Simulation summary

Within DFT-PBEsol, Pd₃Mg₂Sb(101̄0) [P3̄m1, #164] (11.7-Å-thick slab) is found to have a γ_surf of 1.19 J m-2.
Within DFT (r2SCAN), Rh₅Hf₄Sc [P4/mmm, #123] is found to have a volume per atom of 17.1 Å3/atom.
Within DFT (LDA), a (010) thin film of Cs₂HOCl (about 9 Å thick, orientation given in the ordered crystal's axes, with potassium in place of the outermost cesium) is found to have an ionisation energy of 4.94 eV.
The (100) surface of KInTe2 [I4/mcm] (8.6 Å film) was studied in hybrid DFT (HSE06), where its ionisation energy equals 5.96 eV.
Within MS-PBEl, In₃Au₁₃ [P6̄m2, #187] (remark: doubtful) is found to have a density of states within about 0.4 eV of the Fermi energy of 0.292 states/eV per atom.
ZnSnCdO₃(010) [P2₁/m, #11] (4.4-Å-thick slab) was studied in HISS, where its electron affinity equals 3.33 eV.
Mg at the vanadium position in L10 IrV [P4/mmm, #123] (substitution level 1/16) was studied in DFT (r2SCAN), where its unit-cell edge length a equals 2.755 Å, its lattice constant c equals 3.615 Å, its average of the 12 shortest interatomic distances from the doping site equals 2.743 Å and its change in cell volume per atom equals 0.553 %.
Within BEEF-vdW, Cl at the Br position (site 2 of 2) in CaHBr₂ [P1̄, #2] (substitution level 1/16) is found to have a calculated maximum gap around the Fermi energy of 5.154 eV and a calculated energy gap between occupied and unoccupied states of 5.154 eV.
A neutral Ag vacancy in CaAu10Ag2 [P-1] (26-atom cell) was studied in DFT-PBEsol, where its density of states within about 0.4 eV of the Fermi energy equals 0.269 states/eV per atom.
Zr₃HfCN₃ [P4mm, #99] was studied in hybrid DFT (HSE06), where its density of states within about 0.2 eV of the Fermi energy equals 0.253 states/eV per atom.
Zn₂Hg₂MgTe₅ [Imm2, #44] was studied in HISS, where its calculated bandgap energy equals 1.42 eV.
Within vdW-DF3-opt2, AlB2-type niobium diboride [P6/mmm, #191] is found to have a density of states within about 0.4 eV of the Fermi energy of 0.335 states/eV per atom.
A (100) thin film of ZnSr₂PAs (ca. 14 Å thick, in the ordered crystal's own setting) was studied in DFT (r2SCAN), where its electron affinity equals 2.37 eV.
Within DFT (r2SCAN), the (110) surface of VPd2Cu [P4/mmm] (9.6 Å film) is found to have a ⟨d_NN⟩ of 2.547 Å, a slab thickness between the outermost nuclei of 7.824 Å and a shortest interatomic distance d_min of 2.454 Å.
Within DFT (r2SCAN), Co at the vanadium position in V₂Ta Laves phase [Fd3̄m, #227] (substitution level 1/16) is found to have a substitution energy E_sub of -1.32 eV.
Ga₂ZnAu₂La [P3̄m1, #164] was studied in DFT-PBEsol (remark: without LO-TO splitting), where its highest-frequency Γ mode without LO–TO splitting equals 191 cm⁻¹.
Within SevenNet-0 (machine-learned potential), Ga₃Al₃Ti₈ [C2/m, #12] is found to have a volume per atom of 16.5 Å3/atom.
Within TM, InSeO₃F [P2₁/m, #11] is found to have a calculated bandgap energy of 3.08 eV.
Gd at the Ru position in pyrite-type ruthenium dioxide (substitution level 1/8) was studied in TM, where its density of states within about 0.4 eV of the Fermi energy equals 0.573 states/eV per atom, its spin polarization around the Fermi energy equals 1.57 %, its total spin moment per cell equals 6.737 μB and its largest local magnetic moment (spin contribution) equals 6.698 μB.
Within DFT-PBEsol, gadolinium oxytelluride (Gd₂O₂Te) [I4/mmm, #139] is found to have a unit-cell edge length a of 3.925 Å, a lattice constant c of 12.44 Å, a ρ of 8.214 g/cm3, a ⟨d_NN⟩ of 2.491 Å and a shortest interatomic distance d_min of 2.259 Å. Experimentally, Gd2O2Te (I4/mmm) has a = 3.962, c = 12.532 Å (X-ray diffraction).
Within DFT (r2SCAN), a neutral missing F atom (next to 1 Mn) in MnLaF₅ [C2/c, #15] (28 atoms/cell) (remark: not the ground state) is found to have a total spin moment per cell of 19 μB and a largest local magnetic moment (spin contribution) of 4.385 μB.
Within HSE12s+SOC, a (110) film of La3AuZn2 (about 8 Å thick, with Hg for the outermost Au) is found to have a density of states within about 0.2 eV of the Fermi energy of 0.878 states/eV per atom.
Within DFT (r2SCAN), SnCuAg₂Te₄(100) [I4̄2m, #121] (15.3-Å-thick slab) is found to have a γ_surf of 0.46 J m-2.
Within HSE06+D3, As at the Se position in GaPSe₄ [P4̄2c, #112] (substitution level 1/32) is found to have a unit-cell edge length a of 6.106 Å, a lattice constant c of 9.202 Å, an average of the 2 shortest interatomic distances from the doping site of 2.390 Å and a change in cell volume per atom of 0.181 %.